First-principles data

r2SCAN run on MgAs2O6 [C2/c] finished: formation energy from the elements = -1.74 eV/atom
r2SCAN run on ThAl2Si2 [P-3m1] finished: formation energy from the elements = -0.34 eV/atom
r2SCAN+rVV10 run on RbNa2Ag3Sb2 [R-3m] finished: formation energy from the elements = -0.36 eV/atom
r2SCAN+rVV10 run on SrCrO4 [I4_1/a] finished: formation energy from the elements = -2.58 eV/atom; vs lab value: SrCrO4 (monoclinic, P21/c): formation enthalpy -1435 kJ/mol
PBE run on NiPdAl2 [Fm-3m] finished: formation energy from the elements = -0.72 eV/atom
PBE run on OsAl [P4/nmm] finished: formation energy from the elements = -0.16 eV/atom; vs lab value: OsAl (Pm-3m): formation enthalpy -77 kJ/mol (powder, direct synthesis calorimetry)
r2SCAN run on BeSiAs2 [Pmc2_1] finished: formation energy from the elements = -0.28 eV/atom
r2SCAN run on CaScRh2 [Fm-3m] finished: formation energy from the elements = -0.65 eV/atom
r2SCAN+rVV10 run on RbI7 [P2_1/c], non-spin-polarized finished: formation energy from the elements = -0.41 eV/atom
r2SCAN run on YRhSn2 [Cmcm] finished: formation energy from the elements = -0.77 eV/atom
PBEsol run on ZrTcP [P-62m] finished: formation energy from the elements = -1.16 eV/atom
r2SCAN run on LaNiAl [P-62m] finished: formation energy from the elements = -0.49 eV/atom
r2SCAN run on ThIr2Si2 [I4/mmm] finished: formation energy from the elements = -1.13 eV/atom
r2SCAN+rVV10 run on HgGa3Te2 [P3m1] finished: formation energy from the elements = -0.13 eV/atom
r2SCAN+rVV10 run on tetragonal LiBO2 finished: formation energy from the elements = -2.60 eV/atom; vs lab value: LiBO2 (P21/c): formation enthalpy -1032.2 kJ/mol (298.15 K)
BEEF-vdW run on ZnZrF6 [R-3] finished: formation energy from the elements = -3.32 eV/atom
r2SCAN run on LaRuCuSn2 [P4/nmm] finished: formation energy from the elements = -0.41 eV/atom
r2SCAN+rVV10 run on MgW2S7 [C2] finished: formation energy from the elements = -0.61 eV/atom
r2SCAN run on CeTh2O6 [I4/mmm] finished: formation energy from the elements = -4.03 eV/atom
r2SCAN run on Pa2NiIn4Te2 [I4/mmm] finished: formation energy from the elements = -0.51 eV/atom
r2SCAN run on SmPdSb2 [P4/nmm] finished: formation energy from the elements = -0.92 eV/atom
r2SCAN+rVV10 run on Na3Sm2Er3Cl18 [P-6] finished: formation energy from the elements = -2.56 eV/atom
r2SCAN+rVV10 run on YZnGa [P6_3/mmc] finished: formation energy from the elements = -0.66 eV/atom
r2SCAN run on Ruddlesden-Popper Ba2SnO4 finished: formation energy from the elements = -2.61 eV/atom
PBEsol run on Er2Ru2Pb [Cmmm] finished: formation energy from the elements = -0.31 eV/atom
r2SCAN run on Li3AgTe2 [Cmcm] finished: formation energy from the elements = -0.91 eV/atom
r2SCAN run on KCu3Te2 [C2/m] finished: formation energy from the elements = -0.40 eV/atom
r2SCAN+rVV10 run on Hg3Te2IBr [C2/m] finished: formation energy from the elements = -0.35 eV/atom
r2SCAN run on MgRh3Te6 [R-3] finished: formation energy from the elements = -0.54 eV/atom
r2SCAN run on Cs2Pd3Hg4Pb [R-3m], non-spin-polarized finished: formation energy from the elements = -0.28 eV/atom
r2SCAN run on LaScCu4 [P6/mmm] finished: formation energy from the elements = -0.21 eV/atom
HSE06+D3 run on MgIn2Te2O10 [P42/mnm] finished: formation energy from the elements = -1.55 eV/atom